First-principles data

r²SCAN gives CuMnF6 (P-1) a largest atomic moment of 2.43 μB, a magnetisation of 0.25 T and a lead of parallel spins over the best other order of -9 meV per magnetic atom.

r²SCAN gives tetragonal Ba3Fe2PoO5 (#123) a largest atomic moment of 3.57 μB, a magnetisation of 0.00 T, a size of the spin polarisation at Fermi level of 0.0 % and a lead of parallel spins over the best other order of -254 meV per magnetic atom.

r²SCAN+U predicts that trigonal YFe2O6 (#162) has a largest atomic moment of 3.27 μB and a magnetisation of 0.00 T.

r²SCAN+U gives TiNbO3 (R3c) a largest atomic moment of 0.74 μB, a magnetisation of 0.00 T and a lead of parallel spins over the best other order of -61 meV per magnetic atom.

r²SCAN+U+rVV10 gives monoclinic Cs2RbMn2F9 (#5) (remark: the magnetic order is undecided) a largest atomic moment of 3.23 μB, a magnetisation of 0.39 T and a lead of parallel spins over the best other order of 0.0 meV per magnetic atom.

r²SCAN predicts that monoclinic Na2CoO3 (#9) has a largest atomic moment of 1.98 μB, a magnetisation of 0.00 T and a lead of parallel spins over the best other order of -5 meV per magnetic atom.

r²SCAN+rVV10 predicts that tetragonal CsAuF3 (#140) has a largest atomic moment of 0.28 μB, a magnetisation of 0.00 T and a lead of parallel spins over the best other order of -12 meV per magnetic atom.

r²SCAN gives tetragonal BaLa2Cu2O6 (#139) a largest atomic moment of 0.49 μB, a magnetisation of 0.00 T and a lead of parallel spins over the best other order of -69 meV per magnetic atom.

r²SCAN+rVV10 gives Gd4CN2Cl2 (P-3m1) a largest atomic moment of 6.95 μB, a magnetisation of 1.91 T, a size of the spin polarisation at Fermi level of 100 % and a lead of parallel spins over the best other order of 0.0 meV per magnetic atom.

Measurements on LiNiPO4 (olivine, Pnma) find an ordered moment of 2.2 μB (for Ni). r²SCAN predicts that beta′-LiNiPO4 has a largest atomic moment of 1.68 μB, a magnetisation of 0.00 T and a lead of parallel spins over the best other order of -11 meV per magnetic atom.

r²SCAN+U+rVV10 gives tetragonal Co2(PO4)Cl (#141) a largest atomic moment of 2.60 μB, a magnetisation of 0.00 T and a lead of parallel spins over the best other order of -24 meV per magnetic atom.

r²SCAN gives orthorhombic RuNbO4 (#65) a largest atomic moment of 0.58 μB, a magnetisation of 0.00 T, a size of the spin polarisation at Fermi level of 0.0 % and a lead of parallel spins over the best other order of -11.3 meV per magnetic atom.

r²SCAN predicts that monoclinic Ba2CeNbO6 (#12) has a largest atomic moment of 0.90 μB, a magnetisation of 0.07 T, a size of the spin polarisation at Fermi level of 80 % and a lead of parallel spins over the best other order of 0.0 meV per magnetic atom.

r²SCAN+rVV10 gives tetragonal U2RuSb4 (#115) a largest atomic moment of 2.24 μB, a magnetisation of 0.00 T, a size of the spin polarisation at Fermi level of 0.0 % and a lead of parallel spins over the best other order of -27 meV per magnetic atom.

r²SCAN+U+rVV10 predicts that monoclinic FeCrBr4 (#7) has a largest atomic moment of 3.61 μB, a magnetisation of 0.00 T and a lead of parallel spins over the best other order of -8 meV per magnetic atom.

r²SCAN+U gives trigonal KVWCl6 (#143) a largest atomic moment of 2.44 μB, a magnetisation of 0.00 T and a lead of parallel spins over the best other order of -148 meV per magnetic atom.

r²SCAN predicts that rhombohedral PtTiF6 (#148) has a largest atomic moment of 1.33 μB, a magnetisation of 0.00 T and a lead of parallel spins over the best other order of -13 meV per magnetic atom.

r²SCAN gives monoclinic Na2FeO3 (#12) a largest atomic moment of 2.96 μB, a magnetisation of 0.00 T and a lead of parallel spins over the best other order of -126 meV per magnetic atom.

r²SCAN+U predicts that monoclinic Li5Ti3O8 (#10) has a largest atomic moment of 0.33 μB, a magnetisation of 0.00 T and a lead of parallel spins over the best other order of -7 meV per magnetic atom.

r²SCAN gives tetragonal MnTaN (#129) a largest atomic moment of 2.92 μB, a magnetisation of 0.00 T, a size of the spin polarisation at Fermi level of 0.0 % and a lead of parallel spins over the best other order of -72.4 meV per magnetic atom.

r²SCAN+U gives Ba2Ce2O5 (Pbam) (remark: the magnetic order is undecided) a largest atomic moment of 0.91 μB, a magnetisation of 0.00 T and a lead of parallel spins over the best other order of 0.0 meV per magnetic atom.

r²SCAN predicts that Cs3Ni2O5 (Cmmm) (remark: the magnetic order is undecided) has a largest atomic moment of 0.78 μB, a magnetisation of 0.14 T, a size of the spin polarisation at Fermi level of 100 % and a lead of parallel spins over the best other order of 2 meV per magnetic atom.

r²SCAN+rVV10 gives monoclinic V2F5 (#15) a largest atomic moment of 1.86 μB, a magnetisation of 0.71 T, a size of the spin polarisation at Fermi level of 100 % and a lead of parallel spins over the best other order of 9 meV per magnetic atom.

r²SCAN gives tetragonal SrLaNiO4 (#107) (remark: the magnetic order is undecided) a largest atomic moment of 0.99 μB, a magnetisation of 0.00 T, a size of the spin polarisation at Fermi level of 0.0 % and a lead of parallel spins over the best other order of -1 meV per magnetic atom.